[DFT-PBE] Ti2PtZn (P4/mmm): calculated bandgap energy = 0.0 eV
[rVV10] MgGe2SnO5 (P3m1): V/N = 15 Å³/atom
[DFT-PBE] GaAlAs2 (#156): second-order elastic constant C33 = 137.8 GPa, second-order elastic constant C44 = 32.42 GPa, Poisson's ratio from the Hill-averaged bulk and shear moduli = 0.243, HV (empirical estimate) = 5.941 GPa, aggregate compressional wave velocity VP = 5.191 km s⁻¹, aggregate shear-wave velocity VS = 3.024 km s⁻¹
[MACE-MPA-0 (machine-learned potential)] ScYAlN3 (#156): bulk modulus B = 181 GPa
[PET-OMAD-S (machine-learned potential)] SnSi4C5 (#8), under uniaxial strain of -0.5% in the [010] direction: strain energy Es = 0.317 meV per atom, stress along the uniaxial loading direction (positive for tension) = -1.820 GPa
[RPBE] TaNbC2 (#174): average DOS within approximately ±0.4 eV of the Fermi level = 0.526 states/eV per atom
[DFT-PBE] BiSb5Te9, sheet, uniaxial ΔL/L0 = +1% along the in-plane direction orthogonal to a shortest lattice vector: VBM depth below vacuum = 5.1 eV
[SevenNet-l3i5 (machine-learned potential)] AlN (Fm-3m), +2% uniaxial strain along [111], other dimensions held: strain energy Es = 6.423 meV per atom, stress along the uniaxial loading direction (positive for tension) = 12.15 GPa
[DFT-r2SCAN] WMoS6 (#123): average DOS within approximately ±0.2 eV of the Fermi level = 0.617 states/eV per atom
[DFT-PBEsol] PdNi3Ge4 (#6): unit-cell edge length a = 5.459 Å, b lattice parameter = 3.446 Å, lattice constant c = 5.867 Å, ρ = 8.622 g/cc, mean nearest-neighbor separation = 2.363 Å, cell angle beta (conventional cell) = 90.25 deg
[GLLB-SC] W2Mo2S3Te5 (#6): effective mass of electrons = 0.55 m_e
[PET-OMat-S (machine-learned potential)] WMoO6 (#25), (010)-plane biaxial strain: +2%: strain energy Es = 12.48 meV per atom, average of the two in-plane principal stresses (tension taken as positive) = 6.536 GPa
[rVV10] GeSc2Se2Te2, sheet: mean in-plane stiffness (2D Young's modulus) = 84.62 N/m
[MACE-MPA-0 (machine-learned potential)] AuGaTe2 (#129), under biaxial strain of +3% in the (001) plane, other dimensions fixed: strain energy Es = 16.58 meV per atom, average of the two in-plane principal stresses (tension taken as positive) = 3.181 GPa
[PBE+U] HCrO2 (I4/m): total magnetic moment per atom = 0.8 μB per atom
[DFT-r2SCAN] rock-salt TaC, under uniaxial strain of +3% in the [001] direction: lowest zone-center optical phonon frequency (negative if imaginary) = 432.1 cm-1
[DFT-PBE] Pt4Bi7Sb (#146): average DOS within approximately ±0.4 eV of the Fermi level = 0.385 states/eV per atom
[DFT-PBEsol] InGaO3 (#8), under uniaxial strain of -1% in the [010] direction: effective mass of electrons = 0.18 m_e
[PET-OMat-S (machine-learned potential)] WHf2SiO8 (#6): lowest zone-center optical phonon frequency (negative if imaginary) = -167.3 cm-1
[rigid-ion Morse (force field)] cubic BaTiO3, (001)-plane biaxial strain: -1.2%: V/N = 13 Å³/atom [experiment: unstrained BaTiO3 (Pm-3m): volume = 13.61 Å³/atom (diffraction)]
[DFT-PBE] PtNi5 (#10): average DOS within approximately ±0.2 eV of the Fermi level = 1.668 states/eV per atom, spin polarization near EF = -74.63 %, largest atomic spin magnetic moment = 0.716 μB
[DFT-r2SCAN] Ba2CaWO6 (#87), (110)-plane biaxial strain: -1.5%: strain energy Es = 6.332 meV per atom, average of the two in-plane principal stresses (tension taken as positive) = -4.366 GPa
[SevenNet-0 (machine-learned potential)] MgHfO3 (#140): lowest zone-center optical phonon frequency (negative if imaginary) = -280.8 cm-1
[PBE0@PBE] alpha-Zn3P2 (#137), (100)-plane biaxial strain: -1%: calculated bandgap energy = 1.6 eV [experiment: unstrained Zn3P2 (P42/nmc): band gap = 1.5 eV (300 K, direct)]
[DFT-PBEsol] AlVO4 (P-421m): unit-cell edge length a = 4.542 Å, lattice constant c = 5.615 Å, ρ = 4.069 g/cc, mean nearest-neighbor separation = 1.802 Å
[DFT-PBE] Ru2Ni2CuAl5 (#10) (remark: doubtful: it includes the strain energy of another functional's geometry): ΔEf = -0.6 eV per atom
[DFT-PBE] SnGeO4 (#65): V/N = 11 Å³/atom
[DFT-PBE] Ge3N4 (#220), (111)-plane biaxial strain: +1.5%: hole effective mass mh* harmonically averaged over directions = 1.452 m_e
[PBE+D3(BJ)] WMo2ReS8 (#25): V/N = 17 Å³/atom
[HSE06@PBE] CdPbO2 (#99), at p = 4.5 GPa: calculated bandgap energy = 2.0 eV
[RPBE] CdScInO4 (R3m), +3% uniaxial strain along [0001]: effective mass of electrons = 0.25 m_e
[PW91] Sr2MnS4 (I4/mmm), +3.6% biaxial strain in the (001) plane: total magnetic moment per atom = 0.5 μB per atom